Calculated properties

Within r2SCAN, the (10-10) hexagonal Hf6VAs2 surface (P-62m) (12.7 Å slab) is found to have a work function of 3.68 eV.

Within LDA, a slab model of the (100) surface of Ag8Ge (around 9 Å in thickness) is found to have a work function of 4.47 eV.

Nitrogen replacing oxygen (NO) (next to 2 Mn and 1 Pd) in a sheet of MnPdO4 (substituted fraction x = 1/24) was studied in r2SCAN+rVV10 (remark: not the ground state; doubtful), where its electron affinity equals 6.85 eV.

Aluminum replacing indium (AlIn) (site 5 of 5) in triclinic In5GaNAs5 (P1) (substituted fraction x = 1/10) was studied in HSE06, where its calculated gap between filled and empty levels equals 0.042 eV.

Within r2SCAN+rVV10, tin replacing aluminum (SnAl) in rhombohedral CoAlF6 (R-3) (substituted fraction x = 1/4) (remark: doubtful: the run may have ended in a false, metastable or unconverged electronic or spin state) is found to have a density of states within about 0.4 eV of the Fermi level of 0.224 states/eV per atom, a spin polarisation near the Fermi level of -100 %, a net spin moment of the cell of 15 μB and a largest spin moment on one atom of 3.150 μB.

Within SevenNet-0 (machine-learned potential), orthorhombic In6P4SbAs (C222) is found to have a bulk modulus of 48 GPa.

Chlorine replacing selenium (ClSe) (next to 2 Sc and 4 Y) in tetragonal YScSe2 (P4/mmm) (substituted fraction x = 1/16) was studied in r2SCAN, where its substitution energy equals 1.22 eV.

the (11-20) hexagonal Ni3C surface (P6_322) (9.0 Å slab) was studied in r2SCAN, where its surface energy equals 2.47 J/m².

Within PBEsol, orthorhombic Sc3SeS2 (Immm) is found to have a density of states within about 0.4 eV of the Fermi level of 0.537 states/eV per atom.

Pb substituting for Sb in TiPd5Sb (P4/mmm) (1 in 4) was studied in PBEsol, where its density of states within about 0.4 eV of the Fermi level equals 0.581 states/eV per atom.

Within HSE06, Ag substituting for Zn in Rh2ZnSn4 (R-3m) (1 in 4) is found to have a density of states within about 0.4 eV of the Fermi level of 0.327 states/eV per atom.

Within BEEF-vdW, tetragonal Fe3Co3Pd (I4mm) is found to have a calculated band gap of 0.00 eV.

monoclinic Co8CN3 (C2/m) was studied in OFR2, where its calculated band gap equals 0.00 eV.

NpOS (P4/nmm) was studied in PBEsol, where its volume equals 15.4 Å³ per atom. Measurements on NpOS (P4/nmm) find a volume of 16.08 Å³/atom (100 K, diffraction).

Within rMS-RPBEl, cubic Ti3Ir (Fm-3m) (remark: doubtful: it includes the strain energy of another functional's geometry) is found to have a formation energy of -0.51 eV per atom.

Within r2SCAN, the (11-20) rhombohedral ZnInAsTe surface (R3m) (6.4 Å slab) is found to have a calculated band gap of 1.05 eV.

The (110) surface of MgZrPdZn (F-43m) (4.6 Å film) was studied in PBEsol, where its density of states within about 0.2 eV of the Fermi level equals 0.748 states/eV per atom.

Within HSE06, neutral rhodium on the tantalum site (RhTa) (next to 6 Pt, 2 Rh and 4 Ta) in orthorhombic Ta6RhPt5 (Immm) (periodic cell with 36 atoms) is found to have a density of states within about 0.4 eV of the Fermi level of 0.450 states/eV per atom.

The (100) surface of BaPt2Zn4 (P42/mnm) (3.9 Å film) was studied in r2SCAN+D3(BJ), where its density of states within about 0.2 eV of the Fermi level equals 0.231 states/eV per atom.

monoclinic AlInSe5 (Cc) was studied in HSE06+D3, where its energy of mixing from In2Se5 and Al2Se5 in the Cc structure equals 8.835 meV/atom.

Within r2SCAN, hexagonal Ti3PtC2 (P6_3/mmc) is found to have a lattice constant a of 3.037 Å and a lattice constant c of 18.23 Å.

Within PBEsol+DMFT, monoclinic La4Ni3CO7 (C2) (middle pair) is found to have a largest lasting moment of a d shell in the paramagnet of 0.703 μB and a largest instantaneous moment of a d shell of 1.076 μB.

Cl substituting for Se in NbMoS3Se (P1) (1 in 6) was studied in PBEsol+DMFT, where its largest lasting moment of a d shell in the paramagnet equals 0.172 μB and its largest instantaneous moment of a d shell equals 1.759 μB.

Within PBEsol, PbSnS2 (R-3m) is found to have a calculated gap between filled and empty levels of 0.000 eV.

the (10-10) hexagonal BaPdO3 surface (P6_3mc) (4.9 Å slab) was studied in HSE06, where its calculated smallest direct gap equals 3.496 eV.

Within r2SCAN, SrCaAg4Al4 (Imma) is found to have a volume of 21.3 Å³ per atom.

hexagonal Sc3RhAl3Sn2 (P-62m) was studied in PBEsol, where its elastic constant C44 equals 80.36 GPa, its Poisson's ratio (Hill average) equals 0.234, its longitudinal speed of sound in a polycrystal equals 5.742 km/s, its transverse speed of sound in a polycrystal equals 3.383 km/s and its elastic Debye temperature equals 417.9 K.

Within LDA, a neutral Mn-on-Fe antisite in Sr2MnFeO6 (P4/mmm) (40-atom cell) is found to have a density of states within about 0.4 eV of the Fermi level of 0.498 states/eV per atom, a spin polarisation near the Fermi level of 47.76 %, a net spin moment of the cell of 24.74 μB and a largest spin moment on one atom of 2.631 μB.

Within r2SCAN, aluminum replacing lead (AlPb) in trigonal Ag5Pb2O6 (P-31m) (substituted fraction x = 1/4) is found to have a density of states within about 0.4 eV of the Fermi level of 0.068 states/eV per atom.

the (100) tetragonal UBi2 surface (P4/nmm) (11.0 Å slab) was studied in PBEsol+SOC (remark: not the ground state; doubtful: the cells may differ in a second way, such as a distortion that only some of them made, so their differences needn't come from the stated change), where its work function equals 3.86 eV.

Within vdW-DF-cx, a slab model of the (001) surface of NiSi (around 8 Å in thickness) is found to have a work function of 4.54 eV.

orthorhombic MgGeSbAs (I2_12_12_1) was studied in r2SCAN, where its shear modulus (Hill average) equals 24.62 GPa, its Young's modulus (Hill average) equals 63.62 GPa, its Poisson's ratio (Hill average) equals 0.292, its longitudinal speed of sound in a polycrystal equals 4.376 km/s, its transverse speed of sound in a polycrystal equals 2.372 km/s and its elastic Debye temperature equals 259.9 K.